DFT results

Within SOGGA, In5AsSb4 (space group Cm) is found to have a volume of 33 A^3/atom. Experiment gives AgGa (Pm-3m) a volume of 15.94 Å³/atom (diffraction). Within PBEsol+SOC, AgGa (space group R-3m) is found to have a volume of 17 A^3/atom. Within r2SCAN, ordered Ba0.5Sr0.5Mo0.5W0.5O4 (space group I-4m2) is found to have a volume of 18 A^3/atom. CdGa4P4Te (space group R3m) was studied in PBEsol, where its volume equals 22 A^3/atom. VPt3Zn2 (space group P4/mmm) was studied in rev-vdW-DF2, where its volume equals 14 A^3/atom. Within SOGGA, Y2GeSe (space group R-3m) is found to have a volume of 24 A^3/atom. Within r2SCAN, Cu2HgIn2SeS4 (space group Cm) is found to have a volume of 23 A^3/atom. Within HSE06, Rh4Ni (space group Immm) is found to have a volume of 13 A^3/atom.